At the PBE level, alpha-tellurium(IV) oxide (ε_biax = -0.8% in the (001) plane) (remark: without LO-TO splitting) shows a highest-frequency Γ mode without LO–TO splitting of 728 cm^-1. As measured, unstrained TeO2 (P43212) has a highest zone-centre phonon of 786 cm⁻¹ (single crystal, 85 K, Raman scattering).
At the PBE level, monoclinic NiPtCo2Fe4 (C2/m) shows a unit-cell parameter a of 8.927 Å, a unit cell dimension b of 5.134 Å, a c-axis length of 4.450 Å, a mass per unit volume of 10.24 g/cc, an average nearest-neighbor distance of 2.535 Å and a β angle of the conventional unit cell of 108.9 degrees.
According to EAM (force field), FePd2Pt (Pmmm) (+0.8% uniaxial strain along [010]) has an energy relative to the unstrained structure of 0.323 meV atom⁻¹ and a uniaxial stress (+ tensile, − compressive) of 0.942 GPa.
At the AM05 level, Ta3MoO8 (Immm) (at 20 GPa) shows a magnetic moment per atom of 0.05 μB per atom.
At the PBEsol level, KTi2CP (P4mm) (-1.5% biaxial strain in the (110) plane) (remark: doubtful) shows a mean density of states in a window of roughly ±0.2 eV centred on EF of 0.325 states/eV per atom.
At the PBE level, rhombohedral YKO2 (R-3m) shows a ΔEf of -2.79 eV/atom.
According to LDA, rhombohedral Bi2Te3 (dibismuth tritelluride) (R-3m) has a computed energy gap of 0.15 eV. Experiment gives it a band gap of 0.13 eV (trigonal).
At the PBE+D3(BJ) level, demicheleite-(Br) (bismuth thiobromide) (Pnma) (+2% (010) biaxial strain, out-of-plane dimension fixed) shows a computed energy gap of 1.94 eV. In experiments on unstrained BiSBr (Pnma), the optical gap is 1.96 eV (optical absorption).